- Mg4N (space group Pm-3m): revPBE bulk modulus 60 GPa
- Mn2P (space group P-62m): DFT-PBEsol density of states within about 0.2 eV of the Fermi level 0.871 states/eV per atom, spin polarisation near the Fermi level 46.08 %, largest spin moment on one atom 2.429 μB; vs measured: ordered moment = 0.84 μB (powder, for Mn, neutron diffraction)
- AlV (space group P-6m2): MACE-MPA-0 (machine-learned potential) volume 15 Å³ per atom
- Sn2Ge2Se3Te (space group Pm), sheared by +2.25% between the [010] and [001] axes: HSE06@PBE computed band gap 1.0 eV
- KLi2PS4 (space group I-42m): HSE06@PBE computed band gap 3.6 eV
- beta-HgS (space group F-43m), on the lattice of CdS: DFT-PBE longitudinal speed of sound in a polycrystal 3.254 km/s, transverse speed of sound in a polycrystal 1.394 km/s, elastic Debye temperature 158.1 K; vs measured: unstrained HgS (cinnabar, P3121): longitudinal speed of sound = 2.4 km/s, transverse speed of sound = 1.27 km/s; unstrained HgS (phase not stated): Debye temperature = 152 K (calorimetric, extrapolated to 0 K)
- Bi4O4SeTe (space group C2/m), uniaxial strain ∥ [001]: +3%, transverse dimensions constant: DFT-PBE energy relative to the unstrained cell 6.764 meV/atom, uniaxial stress, positive in tension 3.750 GPa
- InAsSTe2, ultrathin sheet: DFT-PBE (remark: doubtful) work function 4.9 eV
- La3Mn3Al2C2 (space group P-4m2): DFT (LDA) (remark: doubtful: it includes the strain energy of another functional's geometry) formation energy 0.3 eV per atom
- SiO2 (space group P6222), +2% biaxial strain in the (0001) plane: GLLB-SC computed band gap 9.5 eV; vs measured: unstrained SiO2 (amorphous): band gap = 8.8 eV (photoconductivity threshold taken as the gap)
- In2GeSiO7 (space group Cm), (001) in-plane biaxial strain of +0.8%: DFT-PBEsol energy relative to the unstrained cell 0.644 meV/atom, mean in-plane stress, positive in tension 1.272 GPa
- R8 germanium (space group R-3): PET-OMat-S (machine-learned potential) volume 22 Å³ per atom; vs measured: Ge (Fd-3m): volume = 22.64 Å³/atom (298 K, diffraction)
- TaNb5P6 (space group Imm2), (010) in-plane biaxial strain of +1.2%: DFT-PBE volume 16 Å³ per atom
- BeSc2P2S (space group P-6m2), under an applied pressure of 1.5 GPa: PBE0 computed band gap 1.8 eV
- SnSi2 (space group P3m1): DFT-r2SCAN computed band gap 0.3 eV
- BaSrAl8 (space group Cmmm), +1.6% uniaxial strain parallel to [100]: SevenNet-0 (machine-learned potential) volume 23 Å³ per atom
- FeNiO2 (space group C2/m), -0.5% uniaxial strain parallel to [010]: DFT-PBEsol largest spin moment on one atom 3.301 μB, energy relative to the unstrained cell 0.041 meV/atom, uniaxial stress, positive in tension -0.620 GPa
- CdHgSTe (space group P3m1), (0001) in-plane biaxial strain of +1%: PW91 lowest optical phonon at the zone centre (negative if imaginary) 23.67 cm⁻¹
- SrHfO3 (space group P63/mmc): AM05 electron effective mass 0.58 electron masses
- Hf3MoC4 (space group Pm-3m): DFT-PBEsol (remark: without LO-TO splitting) highest zone-center phonon 591 cm⁻¹
- Al2SeS, ultrathin sheet, +1.5% in-plane biaxial strain: revPBE electron effective mass 0.49 electron masses
- CdZnS2 (space group P3m1): DFT-PBEsol bulk modulus 67 GPa
- CuGaO2 (space group Cmc21): rev-vdW-DF2 volume 12 Å³ per atom; vs measured: CuGaO2 (R-3m): volume = 11.32 Å³/atom (diffraction)
- Co6Pd (space group C2/m), +1.2% biaxial strain in the (001) plane: PET-OMat-S (machine-learned potential) energy relative to the unstrained cell 2.714 meV/atom, mean in-plane stress, positive in tension 3.054 GPa
- WMoN2 (space group P3m1): DFT-PBE volume 10 Å³ per atom
- tungsten(IV) oxide, ultrathin sheet: DFT-PBE electron affinity 5.0 eV
- NaAuCl2 (space group Amm2): DFT-PBEsol density of states within about 0.2 eV of the Fermi level 0.094 states/eV per atom
- ZnGaS2Cl (space group P2/m), under an applied pressure of 4.5 GPa: DFT-PBE longest distance from Cl to its first shell of neighbours 2.592 Å, change in volume -9.243 %
- Cd3Hg3Be5ZnS12 (space group P31m), (0001) in-plane biaxial strain of -4.5%: DFT-r2SCAN hole mass (harmonic mean over directions) 0.414 m_e, energy relative to the unstrained cell 31.84 meV/atom, mean in-plane stress, positive in tension -5.903 GPa
- Hg2SSe (space group Cm): SevenNet-0 (machine-learned potential) volume 29 Å³ per atom
- HfV2H4 (space group I41/a), (001) in-plane biaxial strain of -1%: DFT-r2SCAN volume 8 Å³ per atom
- TaWMo2S8 (space group Pmm2): GFN1-xTB (tight binding) bulk modulus 59 GPa